DFT results

VO2(M2) [C2/m] / HSE06 / bulk modulus in HSE06: 278 GPa / shear modulus in HSE06: 141 GPa / Young's modulus in HSE06: 362 GPa; vs observed: VO2 (C2/m): bulk modulus = 129.1 GPa (nanostructure, X-ray diffraction in a diamond anvil cell)
chromium diboride (CrB2) [No. 166] / HSE06 / bulk modulus in HSE06: 146 GPa / shear modulus in HSE06: 202 GPa / Young's modulus in HSE06: 415 GPa; vs observed: CrB2 (P6/mmm): bulk modulus = 228 GPa, shear modulus = 175 GPa (single crystal, 300 K, rectangular parallelepiped resonance), Young's modulus = 540 GPa
CuBS2 [Pmc21] / HSE06 / bulk modulus in HSE06: 114 GPa / shear modulus in HSE06: 64 GPa / Young's modulus in HSE06: 161 GPa
Mn2GaAl(AsO4)4 [C2] / HSE06 / bulk modulus in HSE06: 20 GPa / shear modulus: 23 GPa / Young's modulus in HSE06: 50 GPa / polycrystalline Poisson's ratio: 0.078
Ti3SiO8 [No. 15] / HSE06 / bulk modulus in HSE06: 256 GPa / shear modulus in HSE06: 117 GPa / Young's modulus in HSE06: 305 GPa